DFT results

Task: estimate the HSEsol result for a sheet of aluminum oxide chloride.
Answer: theoretical minimum vertical band gap 7.630 eV

Task: estimate the MACE-MPA-0 (machine-learned potential) result for CdHgZnTe3 in P3m1, #156.
Answer: Hill shear modulus 14.50 GPa, Hill Young's modulus E_H 38.53 GPa, elastic tensor component C11 59.81 GPa, elastic tensor component C12 27.36 GPa, elastic tensor component C13 22.87 GPa and elastic tensor component C33 71.11 GPa

Q: What does GGA-PBEsol give for Ta2Sn2S6TeSe in Cm, #8?
A: The formation energy from the elements is -0.63 eV atom⁻¹.

Q: What does GGA-PBEsol give for Sr2GeO4 in P21/c (remark: doubtful)?
A: The directional harmonic mean hole mass ⟨1/m_h*⟩⁻¹ is 5.021 m_e.

Q: What does SevenNet-l3i5 (machine-learned potential) give for SrAuGa in Pnma, #62?
A: The V/N is 24.5 Å³ per atom.

Q: What does r²SCAN give for Cr6SnSi in P-3?
A: The formation energy from the elements is 0.18 eV atom⁻¹.

Task: estimate the PET-MAD-S 1.6+D3(BJ) (machine-learned potential) result for NS3F in Pc, #7 (remark: without LO-TO splitting).
Answer: top zone-centre optical mode 1124 1/cm

Q: What does r²SCAN+D3(BJ) give for Bi4Te4SeS in P2/m (-2.25% uniaxial strain along [010], other dimensions held)?
A: The strain energy per atom is 4.224 meV/atom and the axial stress under uniaxial loading (tensile positive) is -1.865 GPa.

Task: estimate the DFT-LDA result for niobium disulphide in R-3m, #166 (under uniaxial strain of -3% in the [11-20] direction).
Answer: theoretical energy band gap 0.00 eV
Experiment gives unstrained NbS2 (2H, P63/mmc) a band gap of 0 eV (a metal, no gap).

Q: What does GGA-PBEsol give for Sr2Zn3Al5 in P-4m2?
A: The formation energy from the elements is -0.25 eV atom⁻¹.

Q: What does GGA-PBEsol give for Ca4BiSe2Cl in I4/mmm, #139?
A: The lowest zone-center optical phonon frequency (negative if imaginary) is 57.06 1/cm.

Task: estimate the r²SCAN result for RbCuF6 in R-3m.
Answer: theoretical minimum vertical band gap 0.868 eV

Task: estimate the HSE06+D3 result for C10H4N4S4 in P2_1/c, #14.
Answer: theoretical minimum vertical band gap 2.506 eV
Measurements on C10H4N4S4 (P21/c) find an optical gap of 2.61 eV (powder, diffuse reflectance).

Q: What does GGA-PBEsol give for Zr2W3TiC6 in P4mm, #99 (+1% (100) biaxial strain)?
A: The V/N is 11.1 Å³ per atom.

Q: What does HSE06+D3(BJ) give for Ti4Se6TeS in P1, #1 (lattice parameters set to Mo4Se6TeS values)?
A: The theoretical energy band gap is 0.00 eV.

Q: What does HSE06+D3 give for (benzene)tricarbonylchromium in P2_1/m, #11 (P = 1 GPa)?
A: The theoretical minimum vertical band gap is 4.339 eV.

Task: estimate the SevenNet-0 (machine-learned potential) result for Sn6Te5Se in C2/m, #12 (remark: without LO-TO splitting).
Answer: top zone-centre optical mode 129 1/cm

Q: What does DFT-LDA give for PdNiGe2 in P2_1/m, #11 (P = 12 GPa)?
A: The mean density of states in a window of roughly ±0.2 eV centred on E_F is 0.312 states/eV per atom.

Task: estimate the HSE result for MnRu4Pb3 in I4/mmm, #139.
Answer: theoretical energy band gap 0.00 eV

Task: estimate the r²SCAN result for ScS2 in C2/m, #12.
Answer: formation energy from the elements -1.80 eV atom⁻¹

Q: What does PET-OMat-S (machine-learned potential) give for Zr2Co3NiSi4 in P-4m2, #115 (remark: without LO-TO splitting)?
A: The top zone-centre optical mode is 486 1/cm.

Q: What does HSE give for B6As5Sb in Cm, #8 (+2% (001) biaxial strain)?
A: The lattice parameter a is 18.18 Å, the lattice parameter b is 3.497 Å, the length of lattice vector c is 5.919 Å, the crystal density is 5.279 g/cc, the mean distance to the closest neighbouring atom is 2.093 Å and the minimum distance from As to its nearest neighbors is 2.043 Å.

Q: What does GGA-PBEsol give for TiVPd4 in C2/m, #12?
A: The Debye temperature (elastic) is 368.2 K.

Q: What does MACE-MPA-0 (machine-learned potential) give for V2MoO8 in P1, #1 (Cm atomic arrangement) (remark: doubtful: a label or description may not fit the structure that was computed)?
A: The configurational energy (Cmm2 ordering taken as zero) is 33.89 meV/atom.

Task: estimate the r²SCAN+SOC result for Li3ScAs2 in P-3m1, #164.
Answer: V/N 16.0 Å³ per atom

Q: What does r²SCAN give for Mn6NiAs2 in P-62m, #189?
A: The theoretical energy band gap is 0.00 eV.

Q: What does HSE give for cesium tetrafluoromanganate(II) in I4/mmm, #139 (remark: not the ground state)?
A: The theoretical energy band gap is 4.49 eV.

Task: estimate the GGA-PBEsol result for ordered Ga0.4Sc0.6N in C2/m, #12.
Answer: directional harmonic mean hole mass ⟨1/m_h*⟩⁻¹ 0.465 m_e

Task: estimate the DFT-LDA result for MnPtNi2 in P4/mmm, #123.
Answer: elastic tensor component C13 189.8 GPa, elastic tensor component C33 333.0 GPa, elastic tensor component C44 152.0 GPa, largest local magnetic moment (spin contribution) 3.079 μB, magnetocrystalline anisotropy K per atom (K > 0 for an easy axis) 0.588 meV/atom and MCA energy density (+ easy axis, − easy plane) 8.064 MJ/m³

Task: estimate the MACE-MPA-0 (machine-learned potential) result for LaCuNiGe2 in I-4m2, #119 (remark: without LO-TO splitting).
Answer: top zone-centre optical mode 209 1/cm

Q: What does PBEsol+DMFT give for Pd4HgO8 in R-3m, #166?
A: The largest paramagnetic-state d-shell local moment at long times is 1.387 μB and the largest instantaneous d-shell moment m_inst is 1.568 μB.

Task: estimate the HSE result for BeAg2SnS4 in I-42m.
Answer: theoretical energy band gap 1.49 eV